{"compound": "YScInN3", "space_group": "Imm2", "system": "-1% biaxial strain in the (001) plane", "method": "r2SCAN", "d_max from Y to its first coordination shell [Å]": 2.389, "out-of-plane strain ε_⊥ for the (001) orientation [%]": 0.591}
{"compound": "AlAu", "space_group": "P4/nmm, No. 129", "method": "LDA", "computed energy gap [eV]": 0.0, "experiment": "AlAu (monoclinic B31, P21/m): band gap = 0 eV (metallic, no gap)"}
{"compound": "GaInLu4N6", "space_group": "P2/m, No. 10", "method": "r2SCAN", "volume per atom [Å³/atom]": 13}
{"compound": "TiZrHfBa3O9", "space_group": "P3m1, No. 156", "system": "+2% biaxial strain parallel to (0001), zero out-of-plane strain", "method": "M06-SX", "computed E_g^dir [eV]": 4.688}
{"compound": "R-Nb2O5", "space_group": "C2/m", "system": "-2% uniaxial strain along [001]", "method": "PBEsol", "remark": "without LO-TO splitting", "highest optical phonon frequency at Γ [cm^-1]": 807, "experiment": "unstrained Nb2O5 (N, C2/m): highest zone-centre phonon = 995 cm⁻¹ (298 K)"}
{"compound": "PdCsBr3", "space_group": "C2/m, No. 12", "system": "ε_biax = +3% in the (100) plane", "method": "r2SCAN", "lattice constant a [Å]": 7.279, "cell length b [Å]": 11.19, "lattice constant c [Å]": 9.539, "volumetric mass density [g/cm^3]": 4.122, "avg. NN distance r_NN [Å]": 2.669, "shortest center-to-vertex distance in the Br coordination polyhedron [Å]": 2.432}
{"compound": "Au2HfMg", "space_group": "Fm-3m, No. 225", "system": "at the lattice parameters of MgHfPd2", "method": "AM05", "average DOS within approximately ±0.2 eV of the Fermi level [states/eV per atom]": 0.450, "Fermi velocity averaged over the Fermi surface [10⁵ m/s]": 6.733}
{"compound": "In2Ga3P3As2", "space_group": "R3m", "system": "+1% biaxial strain in the (11-20) plane", "method": "r2SCAN", "remark": "without LO-TO splitting", "highest optical phonon frequency at Γ [cm^-1]": 360}
{"compound": "WNb2Zr3N6", "space_group": "P3m1, No. 156", "method": "HSE06", "average DOS within approximately ±0.4 eV of the Fermi level [states/eV per atom]": 0.279}
{"compound": "YHBrI", "space_group": "P63mc, No. 186", "system": "1 GPa", "method": "LDA", "remark": "without LO-TO splitting", "highest optical phonon frequency at Γ [cm^-1]": 1119}
{"compound": "AlSF", "space_group": "P4/nmm", "method": "vdW-DF-cx", "volume per atom [Å³/atom]": 13}
{"compound": "AlLa", "space_group": "I4/mmm, No. 139", "method": "LDA+SOC", "average DOS within approximately ±0.2 eV of the Fermi level [states/eV per atom]": 1.014}
{"compound": "Al3Pt4W", "space_group": "P4/mmm, No. 123", "method": "r2SCAN-L", "average DOS within approximately ±0.2 eV of the Fermi level [states/eV per atom]": 0.560}
{"compound": "HgSb2Se2Cl2", "space_group": "C2/m, No. 12", "system": "ε_biax = +2.4% in the (001) plane", "method": "PBEsol", "wavenumber of the lowest-lying optical phonon at the Brillouin zone centre (negative if imaginary) [cm^-1]": 15.86}
{"compound": "SnAuCd", "space_group": "F-43m, No. 216", "method": "HSE06", "wavenumber of the lowest-lying optical phonon at the Brillouin zone centre (negative if imaginary) [cm^-1]": 108.0}
{"compound": "AlB4N5", "space_group": "I-4", "system": "+1.5% biaxial strain in the (001) plane", "method": "PBEsol", "wavenumber of the lowest-lying optical phonon at the Brillouin zone centre (negative if imaginary) [cm^-1]": 447.3, "direction-averaged lattice contribution to the thermal conductivity at 300 K [W/(m·K)]": 154.7, "phonon thermal conductivity κ_ph in the plane normal to c at 300 K [W/(m·K)]": 153.4, "phonon thermal conductivity along the c-axis at 300 K [W/(m·K)]": 157.3, "isotropic average of the lattice thermal conductivity tensor at 300 K in the absence of isotopic disorder [W/(m·K)]": 167.2}
{"compound": "CuTi", "space_group": "Pmma, No. 51", "method": "MACE-MPA-0 (machine-learned potential)", "remark": "without LO-TO splitting", "highest optical phonon frequency at Γ [cm^-1]": 233}
{"compound": "Ga2C", "space_group": "P63/mmc, No. 194", "method": "HSE12+SOC", "remark": "doubtful", "computed energy gap [eV]": 0.5}
{"compound": "CaPtSiGe2", "space_group": "I4mm", "method": "LDA", "wavenumber of the lowest-lying optical phonon at the Brillouin zone centre (negative if imaginary) [cm^-1]": 101.8}
{"compound": "CoMo", "space_group": "P4/mmm, No. 123", "system": "ε_biax = +1% in the (001) plane", "method": "r2SCAN", "average DOS within approximately ±0.2 eV of the Fermi level [states/eV per atom]": 0.581, "Fermi velocity averaged over the Fermi surface [10⁵ m/s]": 5.724, "E(ε) − E(0) [meV per atom]": 3.858, "average in-plane normal stress (+ tensile, − compressive) [GPa]": 4.683}
{"compound": "LaSeF", "space_group": "P63mc, No. 186", "method": "SevenNet-0 (machine-learned potential)", "volume per atom [Å³/atom]": 25}
{"compound": "Ga2InY3La3Ge3", "space_group": "C2, No. 5", "method": "LDA", "volume per atom [Å³/atom]": 25}
{"compound": "BiSrRbBr6", "space_group": "P312, No. 149", "method": "r2SCAN", "remark": "without LO-TO splitting", "highest optical phonon frequency at Γ [cm^-1]": 157}
{"compound": "Cu4Ti3", "space_group": "I4/mmm, No. 139", "system": "+0.5% uniaxial deformation along [001]", "method": "PBEsol", "volume per atom [Å³/atom]": 13, "experiment": "unstrained Cu4Ti3 (I4/mmm): volume = 13.86 Å³/atom (diffraction)"}